DFT results

Formula, Symmetry, System, Method, Calculated band gap [eV], experiment
HgZn₃S₄, "P3m1, No. 156", +1% (0001) biaxial strain, GW (G0W0 from r2SCAN), 1.9, -
chalcopyrite magnesium silicon phosphide, -, uniaxially strained by -4.5% along [110], GW (G0W0 from r2SCAN), 2.3, unstrained MgSiP2 (I-42d): band gap = 2.2 eV
Ge₃Cl₂Br₄, "P-3m1, No. 164", +3.6% (0001) biaxial strain, DFT-HSE06, 2.9, -
Cr₃AlN₂, "P6₃/mmc, No. 194", at the lattice parameters of Ti₃AlN₂, DFT-r2SCAN, 0.0, -
1T-titanium diselenide, -, -, HSE06+D3(BJ), 0.0, "band gap = 0.08 eV (1T, normal state (1x1x1), 300 K, ARPES)"
La2Cr2CSi2, I4/mmm, -, DFT (LDA), 0.0, -
C2F3N, Cmc21, at 3 GPa, TASK, 8.2, -
Ru₄SiGe, "Pmc2₁, No. 26", -, DFT-r2SCAN, 0.0, -
Ta₃B₂, "P4/mbm, No. 127", -, rev-vdW-DF2, 0.0, -
PdAs2O6, P-31m, "+1% biaxial strain in the (10-10) plane, other dimensions held", DFT-r2SCAN, 0.0, -
HfTi₂Cr₂N₅, "R3m, No. 160", -1.2% (10-10) biaxial strain, DFT-r2SCAN, 0.0, -
LaCrCl₂F₄, "I4/mmm, No. 139", (110)-layered antiferromagnetic order, DFT-PBEsol, 1.5, -
Al2AsSb, Aem2, on the lattice of Ga2AsSb, WC, 1.0, -
LaY₃Zn₃Ga, "R3m, No. 160", "R3m site ordering, fraction of unlike pairs = 50%", DFT-HSE06, 0.0, -
C₄H₄N₈O₂, "P2₁/c, No. 14", uniaxially strained by +1.2% along [001], HSE06+D3, 3.5, -
Mn₆O, "P-31m, No. 162", uniaxially strained by -1.5% along [11-20], DFT (LDA), 0.0, -